Simulation summary

Crystal; Space group; System; Theory; Remark; Result; experiment
MgCd3Se4; Pmm2; -; GGA-PBEsol; doubtful; static dielectric constant 10.0; -
NbW; Amm2; -; HSEsol; -; calculated energy gap 0.00 eV; -
trigonal HfZrTiS₆; #156; uniaxial strain ∥ [112̄0]: -0.75%; PET-OMat-S+D3(BJ) (machine-learned potential); -; "strain-induced change in total energy 0.446 meV per atom; tension-positive uniaxial stress -0.940 GPa"; -
stannite CZGeS; #121; -; DFT-LDA; -; E_form -0.57 eV/atom; -
orthorhombic ordered Cd₀.₆Hg₀.₄Te; #44; -; r2SCAN+D3(BJ)-ATM; -; hole effective mass (harmonic mean over directions) 0.123 m0; -
orthorhombic CsCaI₃ (caesium calcium iodide); #63; -; SG4; -; hole effective mass (harmonic mean over directions) 0.969 m0; -
tetragonal ordered Ta₀.₅Nb₀.₅Co₃Al₂; #139; -2.25% equibiaxial strain in (001); HSE; -; "density of states within about 0.4 eV of the Fermi energy 0.307 states/eV per atom; strain-induced change in total energy 16.99 meV per atom; mean in-plane stress (negative in compression) -10.43 GPa"; -
Ni2GaAl; P63/mmc; -; r²SCAN; -; E_form -0.47 eV/atom; -
tetragonal ordered BeSn₀.₅Si₀.₅P₂; #82; -; SCAN0; -; calculated direct band gap 2.713 eV; -
Cd2AgGaTe4; I-42m; -; GGA-PBEsol; -; calculated energy gap 0.45 eV; -
hexagonal MoSiC₂; #186; -; HSE; -; calculated energy gap 0.00 eV; -
hexagonal YAgAs; #187; -; r²SCAN; -; "density 6.999 g/cm3; avg. NN distance r_NN 2.732 Å; lattice constant a 4.335 Å; length of lattice vector c 3.961 Å; average of the 3 shortest interatomic distances from the Ag site 2.503 Å"; -
cubic NbRhGe; #216; -; HSE; -; "calculated direct band gap 1.735 eV; hole effective mass (harmonic mean over directions) 0.453 m0"; -
trigonal ZrSnPtS₆; #156; -; GLLB-SC; -; CBM effective mass 0.60 m0; -
TiSi2-type titanium digermanide; -; -2% equibiaxial strain in (100); r²SCAN; -; "density of states within about 0.2 eV of the Fermi energy 0.309 states/eV per atom; strain-induced change in total energy 12.87 meV per atom; mean in-plane stress (negative in compression) -6.867 GPa"; -
tetragonal Sc₃Ni₂Zn; #123; -; BLYP; -; E_form -0.52 eV/atom; -
tetragonal PtV₂Si₂; #127; -; OFR2; doubtful: it includes the strain energy of another functional's geometry; E_form -0.51 eV/atom; -
rhombohedral Mg₃Sc₂; #166; -; TM; -; density of states within about 0.2 eV of the Fermi energy 1.106 states/eV per atom; -
monoclinic AgTaO₃ (silver tantalate); #12; (010) plane strained biaxially by +1.6%, remaining dimensions unchanged; r²SCAN; without LO-TO splitting; highest phonon wavenumber at q = 0 (without LO–TO splitting) 906 cm^-1; -
Ba2AuO2Cl; R-3m; +1% biaxial strain in the (11-20) plane; GGA-PBEsol; -; static dielectric constant 9.4; -
trigonal SnGeSi₄; #156; -; GFN1-xTB (tight binding); -; "G_Hill 33.06 GPa; Young's modulus E in the Hill approximation 86.27 GPa; elastic stiffness coefficient c11 117.9 GPa; elastic stiffness coefficient c12 51.06 GPa; elastic stiffness coefficient c13 45.52 GPa; elastic stiffness coefficient c33 144.9 GPa"; -
trigonal HfPt₂Se₃Te₃; #156; -; rev-vdW-DF2; -; mean atomic volume 25.3 Å³/atom; -
Y2Rh3Al; R-3m; -; GGA-PBEsol; without LO-TO splitting; highest phonon wavenumber at q = 0 (without LO–TO splitting) 381 cm^-1; -
rhombohedral GaN (gallium mononitride); #160; at 2.5 GPa; MACE-MPA-0 (machine-learned potential); -; mean atomic volume 11.5 Å³/atom; GaN (P63mc) at ambient pressure: volume = 11.52 Å³/atom (diffraction)
CdZn2S2Se; I-4m2; at 1 GPa; r²SCAN; -; "mean κ_lat (T = 300 K) 11.69 W m⁻¹ K⁻¹; lattice thermal conductivity κ_⊥ (normal to c) at 300 K 13.21 W m⁻¹ K⁻¹; isotopically pure lattice thermal conductivity κ_pure at 300 K, averaged over x, y and z 12.23 W m⁻¹ K⁻¹"; -
cubic Ta₃PtN; #221; -; HSE; -; E_form -0.76 eV/atom; -
trigonal Ba₂CaSe₃; #164; -; DFT-LDA; without LO-TO splitting; highest phonon wavenumber at q = 0 (without LO–TO splitting) 222 cm^-1; -
tetragonal NaLaHfO₄; #129; -; GGA-PBEsol; -; frequency of the lowest Γ-point optical mode (negative values denote imaginary frequencies) -66.43 cm^-1; -
tetragonal ordered YOCl₀.₅Br₀.₅; #99; lattice parameters set to La₂O₂ClBr values; GGA-PBEsol; -; "avg. NN distance r_NN 2.591 Å; average of the 4 shortest interatomic distances from the Y site 2.279 Å"; -
monoclinic AgMgCuSe₂; #13; -; MACE-MPA-0 (machine-learned potential); -; mean atomic volume 23.2 Å³/atom; -
rhombohedral ordered PbGe₀.₅Si₃.₅; #160; -; r²SCAN; -; E_form 0.26 eV/atom; -
trigonal ordered Ba₀.₅Sr₀.₅Si₄O₉; #149; -; SOGGA11; -; "one-third of the trace of the high-frequency dielectric tensor 2.721; direction-averaged n(0) 1.649; extraordinary minus ordinary refractive index -0.024"; -